First-principles data

[HSE06@PBE] orthorhombic tridymite (silica) (space group C222_1), (110) face, 4.4 Å thin film: theoretical energy gap = 7.28 eV; vs observed: bulk SiO2 (quartz, P3121): band gap 9.0 eV (approximate)
[DFT (PBE)] CPTiW (space group P-6m2), S_P defect (next to 6 Ti), substituted fraction x = 1/8: a-axis lattice constant = 3.196 Å, c-axis lattice parameter = 11.37 Å, ⟨dNN⟩ (dopant site, 6-fold coordination) = 2.517 Å, volume change per atom = 0.107 %
[DFT (PBE)] HfO8Sn2Ti (space group P3m1): formation enthalpy = -2.18 eV/atom
[DFT (PBE)] rosiaite-type lead metaantimonate: theoretical maximum gap around the Fermi energy = 1.938 eV, theoretical ε(lowest unoccupied) − ε(highest occupied) = 1.938 eV; vs observed: band gap 3.54 eV (powder, UV-vis diffuse reflectance)